DFT results

Within GLLB-SC, orthorhombic AsTaO4 (#65) (at 3 GPa) is found to have a hole conductivity effective mass (directional harmonic mean) of 1.632 m₀.
Within PBE+D3(BJ), trigonal Mo4SSe7 (#156) is found to have a hole conductivity effective mass (directional harmonic mean) of 1.084 m₀.
trigonal AlGa3As4 (#156) was studied in r²SCAN, where its hole conductivity effective mass (directional harmonic mean) equals 0.175 m₀.
Within vdW-DF-cx, orthorhombic ZnCd3Te2Se2 (#38) (-3.6% uniaxial strain along [001]) is found to have a hole conductivity effective mass (directional harmonic mean) of 0.168 m₀, an elastic strain energy of 2.397 meV/atom and a uniaxial tensile stress (negative in compression) of -0.685 GPa.
Within PBE, orthorhombic LuSBr (#59) is found to have a hole conductivity effective mass (directional harmonic mean) of 0.493 m₀.
rhombohedral Zn4CdSSe4 (#160) was studied in PBE, where its hole conductivity effective mass (directional harmonic mean) equals 0.311 m₀, its Voigt–Reuss–Hill shear modulus equals 20.43 GPa, its Young's modulus E in the Hill approximation equals 54.62 GPa, its elastic tensor component C11 equals 88.69 GPa and its elastic tensor component C12 equals 41.06 GPa.
Within WC, MgZn2Se3 (Imm2) (+4.5% uniaxial strain along [001]) is found to have a hole conductivity effective mass (directional harmonic mean) of 0.299 m₀, an elastic strain energy of 5.761 meV/atom and a uniaxial tensile stress (negative in compression) of 1.799 GPa.
Within PBEsol, α-V2O5 (Pmmn) is found to have a hole conductivity effective mass (directional harmonic mean) of 2.931 m₀.
rocksalt SrS (+1% uniaxial strain along [001]) was studied in LAK, where its hole conductivity effective mass (directional harmonic mean) equals 0.608 m₀, its elastic strain energy equals 0.812 meV/atom and its uniaxial tensile stress (negative in compression) equals 1.097 GPa.
Within LDA, InGa3P3As (Cm) (-1% biaxial strain in the (001) plane) is found to have a hole conductivity effective mass (directional harmonic mean) of 0.136 m₀.
trigonal ZnMg2O3 (#164) (-1.2% biaxial strain in the (0001) plane) was studied in PBE, where its hole conductivity effective mass (directional harmonic mean) equals 1.056 m₀, its elastic strain energy equals 3.260 meV/atom and its average of the two in-plane principal stresses (tension taken as positive) equals -4.243 GPa.
In2Ga3N5 (C2) was studied in LDA, where its hole conductivity effective mass (directional harmonic mean) equals 0.208 m₀.
CrBr3 (R-3) (-1% biaxial strain in the (0001) plane) was studied in vdW-DF-C09, where its hole conductivity effective mass (directional harmonic mean) equals 2.716 m₀ and its largest on-site spin moment equals 3.056 μB. Measurements on unstrained CrBr3 (rhombohedral layered, R-3) find an ordered moment of 2.74 μB (for Cr, 6 K, neutron powder diffraction).
rhombohedral Zn4CdS3Se2 (#160) was studied in r2SCAN+rVV10, where its hole conductivity effective mass (directional harmonic mean) equals 0.413 m₀.
Within r²SCAN, Ge2SiN4 (Cc) (-3% uniaxial strain along [010], other dimensions held) (remark: doubtful) is found to have a hole conductivity effective mass (directional harmonic mean) of 1.312 m₀.
Within PBE, rhombohedral Ta2LiKO6 (#155) is found to have a hole conductivity effective mass (directional harmonic mean) of 2.157 m₀.